DFT results

We ran HSE06 on Ru3O3F8 [P4/mcc] and found that its calculated E_gap is 1.92 eV.
We ran HSE06 on CaB₂O₄ [I4̄] and found that its calculated E_gap is 8.68 eV.
We ran r²SCAN on Mg15Hf16WN32 [Pmm2] and found that its calculated E_gap is 0.27 eV.
We ran r²SCAN on Mg₅Tl₂In₁₂Si₅Sb₂As₂P₂₀ [C2] and found that its calculated E_gap is 0.97 eV.
When Li₈HfO₆ [P6₃cm] is calculated with r²SCAN, the calculated E_gap is 4.74 eV.
When AgCdSb₂Se₃S₂ [R3m] is calculated with r2SCAN+rVV10, the calculated E_gap is 0.00 eV.
We ran HSE06 on Cd2Zn3Se3S2 [Cmc21] and found that its calculated E_gap is 2.26 eV.
We ran GW (G0W0 from r2SCAN) on BP [P63mc] (start: r²SCAN) and found that its calculated E_gap is 2.22 eV. Experimentally, BP (adamantine, F-43m) has a band gap of 2.0 eV (300 K).
When InSnAsO6 [P-31c] is calculated with DD-r2SCANH with spin-orbit coupling, the calculated E_gap is 4.38 eV.
We ran HSE06 on Ga₂Al₈As₅P₅ [C2] and found that its calculated E_gap is 1.92 eV.
When S₄O₁₁ [P2₁] is calculated with HSE06, the calculated E_gap is 4.76 eV.
We ran HSE06 on RhTaO₄ [I4₁md] and found that its calculated E_gap is 2.74 eV.
When Cu₂SiS₃ [Imm2] is calculated with HSE06, the calculated E_gap is 1.15 eV. When Cu2SiS3 (Cc) is measured, the band gap is 2.56 eV (powder).
When Cd15Ga16SnO16N16 [P1] is calculated with HSE06, the calculated E_gap is 1.13 eV.
When KS₉ [C2/c] is calculated with r2SCAN+rVV10, the calculated E_gap is 1.92 eV.
We ran G0W0 with spin-orbit coupling on Bi₃SbS₆ [Pm] and found that its calculated E_gap is 1.26 eV.